Computed values

Within vdW-DF-cx, O3-LiCoO2 (uniaxial strain ∥ [0001]: +1.5%) is found to have an energy relative to the unstrained cell of 1.141 meV/atom and a uniaxial stress, positive in tension of 2.962 GPa.

Within WC, sodium silver arsenide (NaAgAs) (#194) (remark: without LO-TO splitting) is found to have a highest zone-center phonon frequency of 242 cm⁻¹.

Within DFT-PBEsol, FeRhPdSn intermetallic (#216) (at a pressure of 15 GPa) is found to have a volume of 14.1 Å³ per atom.

SiO$_2$ (#9) was studied in MACE-MPA-0 (machine-learned potential), where its volume equals 15.8 Å³ per atom. Measurements on it find a volume of 14.74 Å³/atom (diffraction).

Within DFT-PBEsol, Se (Pm-3m) is found to have a volume of 21.6 Å³ per atom. Measurements on Se (P21/c) find a volume of 30.13 Å³/atom (diffraction).

Within DFT-PBE, barium strontium titanium oxide (BaSrTi$_2$O$_6$) (#38) (ε_[001] = -0.75%, uniaxial) is found to have a mean electron effective mass of 0.63 electron masses.

TiNb$_3$Ru$_4$ intermetallic (#123) ((001) plane strained biaxially by -1.2%) was studied in SevenNet-0 (machine-learned potential), where its energy relative to the unstrained cell equals 1.340 meV/atom and its mean in-plane stress, positive in tension equals -1.024 GPa.

magnesium cobalt oxide (MgCoO$_2$) (#8) (+1% (100) biaxial strain, out-of-plane dimension fixed) was studied in MACE-MPA-0 (machine-learned potential), where its energy relative to the unstrained cell equals 2.264 meV/atom and its mean in-plane stress, positive in tension equals 2.893 GPa.

Within DFT (r2SCAN), Mn3Si (Fm-3m) is found to have a net magnetic moment of 0.75 μB per atom.

Ni2Cu3 (C2/m) (+1.2% biaxial strain in the (001) plane) was studied in DFT-PBE, where its volume equals 11.6 Å³ per atom.

Within DFT-PBE, NiAs-type PtSb (P63/mmc) (+2% biaxial strain in the (0001) plane) is found to have a density of states within about 0.2 eV of the Fermi level of 0.469 states/eV per atom, a mean Fermi velocity of 7.866 10⁵ m/s, an energy relative to the unstrained cell of 9.689 meV/atom and a mean in-plane stress, positive in tension of 3.683 GPa.

Within DFT-PBEsol, TiTaW2 (P4/mmm) is found to have a density of states within about 0.2 eV of the Fermi level of 1.193 states/eV per atom, a mean Fermi velocity of 4.913 10⁵ m/s, a shear modulus (Hill average) of 67.25 GPa, a Young's modulus (Hill average) of 184.1 GPa, an elastic constant C11 of 327.0 GPa and an elastic constant C12 of 180.9 GPa.

RuCu$_4$ intermetallic (#166) (using the NiCu$_4$ cell parameters) was studied in DFT-PBEsol, where its calculated band gap equals 0.00 eV.

SrPdGa$_3$ intermetallic (#63) (ε_[100] = +3%, uniaxial) was studied in DFT-PBEsol, where its volume equals 20.1 Å³ per atom.

Within DFT (LDA), ruthenium tungsten oxide (RuWO$_5$) (#129) (remark: doubtful: it includes the strain energy of another functional's geometry) is found to have a formation energy of -1.65 eV per atom.

Within DFT-PBEsol, cubic SrHfO3 (Pm-3m) is found to have a calculated band gap of 3.76 eV. In the lab, SrHfO3 (Pm-3m) shows a band gap of 6.1 eV (cubic perovskite).